{"formula": "CuAu-ordered AlGaN2", "sg": "P-4m2", "xc": "SevenNet-l3i5 (machine-learned potential)", "excess enthalpy over a mechanical mixture of F-43m AlN and F-43m GaN [meV per atom]": -4.117}
{"formula": "NiAs-type chromium(II) telluride", "observed": "ordered moment 2.45 μB (NiAs type, for Cr)", "xc": "PBEsol", "electronic DOS in a window of about ±0.4 eV centered on the Fermi energy [states/eV per atom]": 0.685, "spin polarisation in the vicinity of the Fermi level [%]": 32.27, "maximum site-projected spin moment [μ_B]": 3.188}
{"formula": "Zn2SiO4", "sg": "Pbam", "case": "(010) surface, 14.0 Å film", "xc": "r2SCAN+D3(BJ)", "electron affinity (EA) [eV]": 3.16}
{"formula": "C3NbTaTi", "sg": "P3m1", "xc": "PBE", "remark": "doubtful: it includes the strain energy of another functional's geometry", "ΔEf [eV per atom]": -0.78}
{"formula": "MgGeO3 (magnesium metagermanate)", "sg": "R32", "observed": "MgGeO3 (Pbca): optical gap 5.68 eV (polycrystal, 295 K, diffuse reflectance)", "xc": "HSE06", "theoretical band gap Eg [eV]": 4.81}
{"formula": "SiTe2 (silicon ditelluride)", "sg": "P-3m1", "case": "freestanding sheet, 3 ML", "xc": "PBE+D3(BJ)", "average nearest-neighbor distance [angstrom]": 2.712, "vertical distance between the top and bottom atoms [angstrom]": 16.30, "avg. interlayer spacing [angstrom]": 6.516}
{"formula": "Co4NiSi10", "sg": "C2/m", "case": "Si(i)^{0} defect, relative to the pure elements, supercell of 45 atoms", "xc": "r2SCAN", "defect formation energy [eV]": 2.82}
{"formula": "C2CdO6Zn", "sg": "R-3", "xc": "MACE-MPA-0 (machine-learned potential)", "mean atomic volume [Å³ per atom]": 10.9}
{"formula": "LiGaS2 (lithium gallium disulfide)", "sg": "I-42d", "case": "(110) slab, t_film = 8.0 Å", "xc": "PBE", "average nearest-neighbor distance [angstrom]": 2.293, "distance between the top and bottom atomic planes of the slab [angstrom]": 6.589, "shortest nearest-neighbor distance [angstrom]": 2.170}
{"formula": "K2NiO2", "sg": "I4/mmm", "case": "Ca substituting for K, under -1% of biaxial strain in the (001) plane, 1 in 10", "xc": "PBEsol", "cell length a [angstrom]": 3.879, "unit-cell parameter c [angstrom]": 12.45, "⟨dNN⟩ (dopant site, 5-fold coordination) [angstrom]": 2.373, "volume change per atom [%]": -1.942}
{"formula": "AlInTe3", "sg": "R-3", "case": "Pb(Al) defect, 1-in-6 replacement", "xc": "PBEsol", "cell length a [angstrom]": 7.257, "unit-cell parameter c [angstrom]": 19.69, "⟨dNN⟩ (dopant site, 6-fold coordination) [angstrom]": 3.056, "volume change per atom [%]": 2.763}
{"formula": "ordered GeTe0.5Se0.5", "sg": "Pmc21", "xc": "rev-vdW-DF2", "lowest Γ-point phonon frequency excluding acoustic modes (imaginary reported as negative) [cm⁻¹]": 20.76}